DFT results

Q: What does r2SCAN give for Pt substituting for Ir (next to 12 Ir) in CrIr7 in Fm-3m (1 in 28)?
A: The density of states within about 0.4 eV of the Fermi energy is 0.789 states/eV per atom, the electron spin polarization in an energy window around EF is 15.80 % and the max. atomic spin moment ms is 2.744 μB.

Task: estimate the HSE06 result for CuTi2W(110) in P4/mmm, tetragonal (6.7 Å film).
Answer: work function Φ 4.5 eV

Q: What does HSE12 give for the (110) surface of chalcopyrite ZnSnN2 in I-42d (8.4 Å film)?
A: The calculated direct band gap is 1.833 eV.

Q: What does r2SCAN+D3(BJ) give for ZrTi2SnSe8 in C2/m?
A: The unit-cell parameter a is 12.86 angstrom, the lattice constant b is 7.378 angstrom and the unit-cell parameter c is 6.080 angstrom.

Q: What does r2SCAN+D3(BJ)-ATM give for ferroelectric orthorhombic O2Zr(110) (7.3 Å film)?
A: The IP is 6.0 eV.

Q: What does PBEsol give for Sr_Na in double perovskite Cl6Cs2NaYb (1 in 4) (remark: doubtful)?
A: The unit-cell parameter a is 10.71 angstrom and the relative variation of the volume per atom is 3.233 %.

Q: What does PBEsol give for CuGaPt2(100) in I4/mmm, tetragonal (9.9 Å film)?
A: The calculated energy gap is 0.0 eV.

Task: estimate the HSE06 result for P_O (5-fold site) in orthorhombic O3SnSr in Pnma, orthorhombic (1 in 24).
Answer: substitution energy E_sub 7.2 eV

Task: estimate the PBEsol result for neutral V_P (site 3 of 5) in AsGa3In3P5 in Pm, monoclinic (24-atom cell).
Answer: calculated energy gap between occupied and unoccupied states 0.000 eV

Q: What does HLE17 give for SiTi2Zn5(100) in Pbam, orthorhombic (13.7 Å film)?
A: The density of states within about 0.2 eV of the Fermi energy is 0.608 states/eV per atom.

Q: What does r2SCAN give for As8Be2Cd2Pb3Sn in C2, monoclinic?
A: The cell volume per atom is 26 Å³ per atom.

Task: estimate the r2SCAN+rVV10 result for AlAs3BGa(010) in Cm, monoclinic (5.6 Å film).
Answer: conduction band minimum below the vacuum level 5.0 eV

Task: estimate the r2SCAN-L result for neutral V_Se (site 6 of 6) in Cd2MgSe3 in Cm, monoclinic (24-atom cell, from the pure elements) (remark: doubtful: it includes the strain energy of another functional's geometry).
Answer: defect formation enthalpy ΔHf 2.9 eV

Task: estimate the LDA result for Ni3Si3Y in I4/mmm, tetragonal.
Answer: density of states within about 0.4 eV of the Fermi energy 0.378 states/eV per atom

Q: What does PBEsol give for a neutral Co interstitial in Zr4CoAg in P4/mmm (24-atom cell, from the pure elements)?
A: The defect formation enthalpy ΔHf is 1.0 eV.

Task: estimate the r2SCAN result for neutral Xe_i in NW2 in P63/mmc, hexagonal (24-atom cell).
Answer: density of states within about 0.4 eV of the Fermi energy 0.364 states/eV per atom

Task: estimate the PBEsol result for C2CuNZr4(11-20) in R-3m, rhombohedral (6.6 Å film).
Answer: work function Φ 3.1 eV

Task: estimate the r2SCAN result for the (001) surface of Ca2NF in Fd-3m (12.3 Å film).
Answer: surface energy per unit area 0.7 J m⁻²

Q: What does r2SCAN give for Te_Se (site 5 of 5) in HfPt2SSe5 in P3m1, trigonal (1 in 20) (remark: doubtful: it includes the strain energy of another functional's geometry)?
A: The substitution energy E_sub is 1.0 eV.

Q: What does PBEsol give for Ta_V in pyrochlore O7V2Y2 (1 in 8)?
A: The density of states within about 0.4 eV of the Fermi energy is 0.374 states/eV per atom, the electron spin polarization in an energy window around EF is 98.51 %, the total magnetization of the cell is 8 μB and the max. atomic spin moment ms is 1.141 μB.

Q: What does r2SCAN give for Ca2O4Zr in Pbam, orthorhombic?
A: The calculated direct band gap is 4.371 eV.

Task: estimate the r2SCAN+rVV10 result for a neutral P-on-Al antisite (site 1 of 5) in In2Al5P4As3 in R3m (42-atom cell, from the pure elements) (remark: doubtful: it includes the strain energy of another functional's geometry).
Answer: defect formation enthalpy ΔHf 3.2 eV

Task: estimate the HSE06 result for AlO3Y perovskite.
Answer: density ρ 5.373 g/cm3, mean NN distance 1.970 angstrom, unit-cell parameter a 5.328 angstrom, lattice constant b 7.360 angstrom, unit-cell parameter c 5.166 angstrom and average distance between Y and its 8 nearest neighbours 2.396 angstrom
Measurements on it find a density of 5.35 g/cm³ (orthorhombic, single crystal, undoped) and a = 3.68 Å (perovskite, cubic or pseudocubic cell, on the paper's own axes).

Q: What does MACE-MPA-0 (machine-learned potential) give for HfAu8 in I4/mmm?
A: The formation enthalpy is -0.2 eV per atom.

Task: estimate the r2SCAN+D4 result for neutral V_In (site 2 of 4) in AsIn4N3 in P3m1, trigonal (32-atom cell).
Answer: calculated energy gap between occupied and unoccupied states 0.000 eV

Task: estimate the WC result for Heusler MnCo2Si in Fm-3m.
Answer: magnetic moment 1.2 μB/atom
Measurements on MnCo2Si (Fm-3m) find a saturation moment per atom of 1.248 μB (L2_1 full Heusler, 100 K, SQUID magnetometry).

Task: estimate the HSE06 result for neutral Lu_Y in Lu2O7TaY in Cmcm, orthorhombic (44-atom cell).
Answer: calculated width of the largest electronic gap close to EF 4.988 eV and calculated energy gap between occupied and unoccupied states 4.988 eV

Task: estimate the r2SCAN result for Ge_Sb in O4SbSc in I41md, tetragonal (1 in 4).
Answer: unit-cell parameter a 6.644 angstrom, unit-cell parameter c 6.346 angstrom, average distance from the impurity site to the 6 nearest atoms 1.939 angstrom and relative variation of the volume per atom -1.870 %

Q: What does PBEsol give for Bi2LaY(11-20) in R-3m, rhombohedral (9.1 Å film)?
A: The surface energy per unit area is 1.0 J m⁻².

Q: What does HSE06 give for Ag4Cu in Pmmm?
A: The calculated energy gap is 0.0 eV.

Task: estimate the rVV10 result for neutral Br_i in Br2Sn in P63/m, hexagonal (36-atom cell, Sn-rich).
Answer: defect formation enthalpy ΔHf 2.4 eV

Q: What does r2SCAN give for Ag7Cu(100) in Cmmm, orthorhombic (15.5 Å film)?
A: The surface energy per unit area is 1.1 J m⁻².